Calculated properties

Fe-Co-Pt-Ni compound Fe₃CoPtNi₇ (Pmmm); HSE12s; calculated band gap 0.00 eV
ScGe₂SbTe₅ (P3m1), -1% biaxial strain parallel to (0001); HSE06 hybrid DFT; calculated band gap 0.66 eV
BaAs₂O₆ (C2/c); DD-r2SCANH; calculated band gap 6.57 eV
TaIr3 (R-3m); GGA-PBEsol; calculated band gap 0.00 eV
Ag-Cu compound Ag₅Cu₃ (P2/m), +1.6% biaxial strain parallel to (001); HSE06 hybrid DFT; calculated band gap 0.00 eV
Ti₃Si₅C₈ (P3m1); HSEsol; calculated band gap 1.71 eV
lead cadmium sulfide (PbCd₃S₄) (Pm); HSE06 hybrid DFT; calculated band gap 1.68 eV
silver thioarsenate (Pmn2₁), P = 1 GPa; HSE06 hybrid DFT; calculated band gap 1.75 eV
C₂CdN₂ (P4₂/mnm); RS-DDH; calculated band gap 7.45 eV
barium cobalt niobate (P3̄m1), +4.5% shear, axes [0001] and [112̄0]; GAM; calculated band gap 0.00 eV
CsCl-type RuSi (Pm-3m); PBEsol+DMFT; calculated band gap 0.00 eV [lab value: RuSi (P213): band gap = 0.26 eV (electrical transport)]
C₆I₂N₄S₂ (P2₁/c), P = 6 GPa; HLE17; calculated band gap 0.55 eV
AgBGe4N4 (P-43m); r2SCAN meta-GGA; calculated band gap 1.33 eV
Bi₃SbSe₂Te₄ (Pm), -1% biaxial strain parallel to (010); HSE06+D3; calculated band gap 0.50 eV
Mg-Zr-Pt-Zn compound MgZr₂Pt₄Zn (R3m), R3m-type order, 25% pairs of dissimilar atoms; HSE06 hybrid DFT; calculated band gap 0.00 eV
trirutile-type magnesium tantalate; DD-RSH-CAM; calculated band gap 5.45 eV [lab value: optical gap = 4.28 eV (at an unstated temperature, from the absorption edge in transmission, on a single crystal)]